DFT results

| formula | space group | system | theory | remark | V/N [Å³/atom] | measured |
|---|---|---|---|---|---|---|
| CN4V5 | R-3m | - | PBEsol | - | 8.5 | - |
| BiIn4PSb2 | Pmm2 | - | PET-OMat-S (machine-learned potential) | - | 34.7 | - |
| PtCuSn2 | Pnnm | -3% biaxial strain in the (001) plane | PBE | - | 19.5 | - |
| Al2As4In3N | R3m | - | PET-OMat-S (machine-learned potential) | - | 24.3 | - |
| AlCuS4Zn2 | I-42m | - | PET-MAD-S 1.6 (machine-learned potential) | - | 19.0 | - |
| Sr10Ge3Si3 | F222 | -1.5% biaxial strain in the (100) plane | PBEsol | - | 30.7 | - |
| C2TaV | P-6m2 | - | r2SCAN | - | 10.1 | - |
| RuNiGeSi | P21 | +1% uniaxial strain along [010] | PW91 | - | 13.2 | - |
| B2AsSb | R3m | +1% uniaxial strain along [0001] | PBEsol | - | 15.8 | - |
| SnSi2Ge3 | P3m1 | -0.5% uniaxial strain along [0001] | GFN1-xTB (tight binding) | - | 24.5 | - |
| delta-NW | - | -1.5% uniaxial deformation along [11-20] | MACE-MPA-0 (machine-learned potential) | - | 9.8 | unstrained NW (P-6m2): volume 10.23 Å³/atom (diffraction) |
| ordered GeS0.2Te0.8 | Cm | biaxially strained by +2.4% in the (001) plane | PBE | - | 27.6 | - |
| TiNiGe2 | Pmn21 | -1.5% uniaxial strain along [100] | PBEsol | - | 14.3 | - |
| Ru4GeC3 | R3m | - | PBEsol | - | 12.4 | - |
| FePt | Pm-3m | - | MEAM (force field) | not the ground state | 13.0 | FePt (P4/mmm): volume 13.70 Å³/atom (diffraction) |
| CeOS | F-43m | - | r2SCAN+D3(BJ) | - | 18.5 | - |